- InI2Br (P1, triclinic): r²SCAN+rVV10 theoretical energy band gap 2.08 eV
- PtRh2O5 (C2/c, monoclinic): DFT-r2SCAN E_form -0.71 eV/atom
- Pt5Te2Cl8 (C2/m): DFT-HSE06 theoretical energy band gap 2.06 eV
- Ra3IBr5 (Amm2, orthorhombic): r²SCAN+rVV10 ρ 6.02 g cm⁻³, energy relative to competing phases 6 meV per atom, cohesive energy per atom 3.99 eV/atom
- PbMg2I6 (R-3, rhombohedral): vdW-DF-cx ρ 5.10 g cm⁻³, energy relative to competing phases 10 meV per atom
- NaCuPt2O6 (Cmmm): DFT-r2SCAN magnetization M 0.00 μB per atom
- zabuyelite (lithium carbonate) (C2/c, monoclinic): DFT-HSE06 theoretical direct band gap 7.30 eV; vs experimental value: optical gap = 7.5 eV (roughly, between 7.1 and 7.6 eV by the onset's assumed shape, at 295 K, by reflection electron energy loss spectroscopy)
- Cr2V3Se6 (R-3, rhombohedral): DFT-r2SCAN theoretical direct band gap 0.69 eV
- Mo2Cl9 (P1): r²SCAN+U+rVV10 largest local moment 1.24 Bohr magnetons, μ_0M 0.00 T
- HoMoBS (P63mc, hexagonal): DFT-PBE K_0 136 GPa
- TlTaF6 (R-3m, rhombohedral): DFT-HSE06 cell volume per atom 18.6 Å³/atom
- Li4SnS4 (lithium orthothiostannate) (P42/nmc, tetragonal): DFT-r2SCAN cell volume per atom 20.9 Å³/atom